Computed values

formula & symmetry & case & method & result & experiment \\
\hline
rhombohedral Mg2HfSiO6 & R3, No. 146 & - & SevenNet-0 (machine-learned potential) & volume 10.3 Å³/atom & - \\
trigonal Cd3P2 & P-3m1, No. 164 & - & PBEsol & calculated band gap 0.00 eV & Cd3P2 (tetragonal, P42/nmc): band gap = 0.56 eV (low temperature, from Kane-model analysis, optical measurements) \\
trigonal Mg2Cd4Se3Te3 & P3m1, No. 156 & at a pressure of 6 GPa & HSE06 & calculated smallest direct gap 1.632 eV & - \\
cubic MgF2 & Pa-3, No. 205 & - & PET-OMat-S+D3(BJ) (machine-learned potential) & volume 10.2 Å³/atom & MgF2 (P42/mnm): volume = 10.73 Å³/atom (diffraction) \\